First-principles data

Li2TaBiO6 [R3], +1% biaxial strain in the (0001) plane; DFT-r2SCAN; energy relative to the unstrained structure 1.521 meV atom⁻¹; half-trace of the in-plane stress tensor (compression negative) 2.191 GPa
Sr4SbBiO [I4mm]; r²SCAN+D3(BJ)-ATM; formation energy from the elements -1.80 eV atom⁻¹
YPt3P [P4mm]; DFT-HSE06 (remark: without LO-TO splitting); highest optical phonon frequency at Γ 457 cm^-1
RbAuC2 [P4_2/mmc]; DFT-PBEsol; atomic volume 26.4 Å3/atom
In2AlGaN3P [Cm]; DFT-r2SCAN; ρ_calc 5.432 g/cc; average distance from each atom to its closest neighbor 2.052 Å; a-axis lattice constant 13.11 Å; unit-cell parameter b 3.426 Å; lattice constant c 6.079 Å; conventional unit cell angle β 116.6 deg
ordered Ta1.5Nb0.5WRu [Pmm2]; DFT-PBEsol; electrical resistivity at 300 K 15.4 μΩ·cm
RbAgC2 [P4/mmm]; SevenNet-l3i5 (machine-learned potential); atomic volume 28.0 Å3/atom
La2Rh4NiPdB2 [I4/mmm], +3% uniaxial strain along [001], other dimensions held; optB86b-vdW; density of states within about 0.2 eV of the Fermi energy 0.234 states/eV per atom
Na2AcLuTe4 [P2/m]; DFT-HSE06; formation energy from the elements -1.53 eV atom⁻¹
CuAuIn2 [P4/mmm], at 10 GPa; r²SCAN+SOC; atomic volume 17.2 Å3/atom
Cu2Bi2O2SSe [P4mm], -2.4% uniaxial strain along [001]; DFT (LDA); calculated band gap 0.23 eV [experimental value: unstrained BiCuOS0.5Se0.5 (alloy, P4/nmm): band gap 0.89 eV (infrared diffuse reflectance)]
LiLu2RuO6 [P2_1/c], -2.4% uniaxial strain along [010], other dimensions held; DFT-HSE06 (remark: without LO-TO splitting); highest optical phonon frequency at Γ 731 cm^-1
Ag2Ga2STe3 [P3m1]; rVV10; lowest ω_opt(Γ) (< 0 if imaginary) -43.81 cm^-1
AuPS2 [Pm], -1% biaxial strain in the (100) plane; r²SCAN+D3(BJ); lowest ω_opt(Γ) (< 0 if imaginary) 102.3 cm^-1
ordered MgS0.6Se0.2Te0.2 [Imm2]; revPBE0+SOC; calculated minimum direct band gap 3.288 eV
Nb2CSi [P6_3/mmc]; PET-OMAD-S (machine-learned potential); isotropic shear modulus μ (Hill approximation) 104.5 GPa; VRH Young's modulus 266.6 GPa; elastic modulus C11 286.6 GPa; elastic modulus C12 126.2 GPa; elastic modulus C13 163.9 GPa; elastic modulus C33 310.9 GPa
Cu2ZnSnS4 [I-4], -2.4% biaxial strain in the (001) plane; DFT-HSE06; calculated band gap 1.33 eV
Mn2InGa [P4/mmm]; AM05; net magnetic moment μ 1.25 μ_B/atom
K2RuZnC6N6 [Fm-3m]; DFT-PBEsol; harmonic average of the effective mass of holes over crystal directions 1.757 m_0
TaZrCrRu [P4mm]; MACE-MPA-0 (machine-learned potential); atomic volume 16.2 Å3/atom
Hf2PdCu [P4/mmm]; DFT-HSE06 (remark: doubtful: it includes the strain energy of another functional's geometry); formation energy from the elements -0.37 eV atom⁻¹
TiAl3-type VPd3; SevenNet-l3i5 (machine-learned potential); lowest ω_opt(Γ) (< 0 if imaginary) 116.7 cm^-1
WRu2Si [P4/mmm]; RPA@r²SCAN; formation energy from the elements -0.31 eV atom⁻¹
tetragonal rutile vanadium(IV) oxide; GAM; calculated band gap 0.00 eV [experimental value: VO2 (monoclinic M1, P21/c): band gap 0.6 eV]